spinel Cr₂CdS₄, (001) in-plane biaxial strain of +0.75% / PBE / total magnetic moment per atom: 0.86 μ_B/atom; vs observed: unstrained Cr2CdS4 (spinel, Fd-3m): saturation moment per atom 0.843 μB
hexagonal MgCo₄Ge [P6̄m2] / LDA / total magnetic moment per atom: 0.60 μ_B/atom
orthorhombic AgFeSi₂ [Pmn2₁], P = 6 GPa / PBE / total magnetic moment per atom: 0.25 μ_B/atom
hexagonal FeB₂ [P6/mmm] / PBE / total magnetic moment per atom: 0.22 μ_B/atom
tetragonal Pt₃Fe₃TaSc [P4̄m2], (001) in-plane biaxial strain of +1% / PBE / total magnetic moment per atom: 0.71 μ_B/atom
L12 FePt₃ / revPBE / total magnetic moment per atom: 1.09 μ_B/atom; vs observed: Fe0.25Pt0.75 (alloy, Fm-3m): saturation moment per atom 0.94 μB (4.2 K, magnetization)
monoclinic Cr₂FeS₂Se₂ [C2/m], (001) in-plane biaxial strain of +1.6% / PBE / total magnetic moment per atom: 0.29 μ_B/atom
Na2Mn6AgO12 [P-3] / r2SCAN / total magnetic moment per atom: 1.00 μ_B/atom
monoclinic CrLiO₂ [C2/m] / LDA / total magnetic moment per atom: 0.00 μ_B/atom
rhombohedral HfFe₂SrO₆ [R3], (0001) in-plane biaxial strain of +1% / PBE / total magnetic moment per atom: 0.00 μ_B/atom
monoclinic MnCr₃Sr₂O₈ [P2₁] / PBE+U / total magnetic moment per atom: 0.93 μ_B/atom
rhombohedral Co₂Fe₃O₅ [R3̄m], -1% strain applied along the [0001] axis / PBEsol (remark: doubtful) / total magnetic moment per atom: 1.79 μ_B/atom
rhombohedral MnCs₄As₂Cl₁₂ [R3̄m], +1.5% axial strain along [11̄00] at fixed cross-section / PBE / total magnetic moment per atom: 0.26 μ_B/atom
tetragonal AlRuLa₂O₆ [P4/mmm] / PBEsol / total magnetic moment per atom: 0.03 μ_B/atom
monoclinic In₃PdEuMg [P2₁/m] / PBE+U / total magnetic moment per atom: 0.00 μ_B/atom
tetragonal AlFeLa₂O₆ [P4/mmm], P = 5 GPa / PBE (remark: doubtful) / total magnetic moment per atom: 0.25 μ_B/atom
trigonal VSeTe [P3m1] / PBE+D3(BJ) / total magnetic moment per atom: 0.27 μ_B/atom
CoRu3 [P-6m2], on the lattice of CoCu3 / rSCAN / total magnetic moment per atom: 0.36 μ_B/atom
Sr2HfRuO6 [C2/m], +4.5% biaxial strain in the (001) plane, other dimensions held / PBEsol / total magnetic moment per atom: 0.20 μ_B/atom
MnFeNi [I4mm], +2.25% uniaxial strain along [001] / PBE (remark: not the ground state) / total magnetic moment per atom: 1.26 μ_B/atom
tetragonal ordered Sc₀.₅In₀.₅Co₃N [P4/mmm], (001) in-plane biaxial strain of -2% / PBEsol / total magnetic moment per atom: 0.48 μ_B/atom
pyrophanite (TiMnO₃), (0001) in-plane biaxial strain of -1.5% / HSE06 / total magnetic moment per atom: 0.00 μ_B/atom
hexagonal Ga₆Co₆Mg [P6/mmm] / LDA (remark: doubtful) / total magnetic moment per atom: 0.22 μ_B/atom
monoclinic Ni₈CoFe₃ [P2/m], (010) in-plane biaxial strain of +3% / r2SCAN / total magnetic moment per atom: 1.36 μ_B/atom